formula & symmetry & case & functional & remark & result & lab value \\
\hline
NaLi$_{2}$Y$_{3}$S$_{6}$ & C2/m & - & PBEsol & - & longitudinal acoustic velocity (polycrystalline average) 5.276 km s⁻¹; speed of sound (shear waves, polycrystal) 3.095 km s⁻¹; Debye temperature (elastic) 373.3 K & - \\
γ-MoC & P$\bar{6}$m2 & - & PBEsol & without LO-TO splitting & highest Γ-point phonon frequency 612 cm^-1 & - \\
zinc-blende CdS & F-43m & - & PBEsol & without LO-TO splitting & highest Γ-point phonon frequency 232 cm^-1 & CdS (F-43m): highest zone-centre phonon 246 cm⁻¹ (film, 4.1 nm, 100 K, in situ resonant Raman) \\
frankdicksonite (BaF$_{2}$) & - & external pressure of 10 GPa & PBE & - & computed E$_{gap}$ 7.19 eV & BaF2 (Fm-3m) at ambient pressure: band gap 10.5 eV \\